{"formula": "MgAg2", "sg": "C2/m", "case": "(110) surface, 5.9 Å film", "xc": "PBE", "remark": "doubtful", "DOS within ~0.2 eV of EF [states/eV per atom]": 0.368}
{"formula": "chloromagnesite (magnesium dichloride)", "case": "atomically thin sheet, 1-layer slab", "xc": "PBE+D3(BJ)", "cleaving energy [J m⁻²]": 0.20}
{"formula": "(112̄0)-oriented rhombohedral SrLi₄CTe surface", "sg": "R3m, no. 160", "case": "d_slab = 10.6 Å", "xc": "LDA", "remark": "doubtful: the cells may differ in a second way, such as a distortion that only some of them made, so their differences needn't come from the stated change", "specific surface energy [J m⁻²]": 0.47}
{"formula": "orthorhombic YSc₃In₂N₆", "sg": "Pmm2, no. 25", "case": "neutral native N interstitial (Nᵢ), periodic cell with 24 atoms", "xc": "PBE", "max. displacement of host atoms [Å]": 0.461}
{"formula": "(112̄0)-oriented trigonal TiSi₃C₄ surface", "sg": "P3m1, no. 156", "case": "d_slab = 7.8 Å", "xc": "PET-MAD-S 1.6 (machine-learned potential)", "specific surface energy [J m⁻²]": 2.46}
{"formula": "AgSbO3", "sg": "P4/mbm", "xc": "PBEsol", "density [g/cm³]": 7.687, "mean nearest-neighbour distance [Å]": 2.089, "unit-cell parameter a [Å]": 5.488, "c lattice constant [Å]": 3.983, "mean bond length at the Sb site for 6-fold coordination [Å]": 2.006}
{"formula": "monoclinic ordered W₀.₅Mo₀.₅Se₀.₂₅Te₁.₇₅", "sg": "Pm, no. 6", "xc": "r2SCAN", "DOS within ~0.4 eV of EF [states/eV per atom]": 0.246}
{"formula": "tetragonal YCoGa₅", "sg": "P4/mmm, no. 123", "case": "neutral vacant Co site (Va_{Co}), supercell size: 28 atoms, reference: pure elements", "xc": "PET-OMat-S (machine-learned potential)", "ΔEf [eV]": 1.61}
{"formula": "MgZnSc4O8", "sg": "F-43m", "xc": "SevenNet-l3i5 (machine-learned potential)", "atomic volume [Å^3/atom]": 12.2}
{"formula": "(001)-oriented rock-salt rubidium chloride surface", "sg": "Fm3̄m, no. 225", "case": "d_slab = 10.0 Å", "xc": "LDA", "EA [eV]": 1.69, "measured": "RbCl (Fm-3m): electron affinity 0.5 eV (film, photoelectric yield with synchrotron radiation)"}
{"formula": "WSTe", "sg": "R3m", "case": "sheet, 2 layers", "xc": "SCAN", "remark": "doubtful", "EA [eV]": 3.13}
{"formula": "Ti₂InC MAX phase", "xc": "PBEsol", "DOS within ~0.4 eV of EF [states/eV per atom]": 0.362}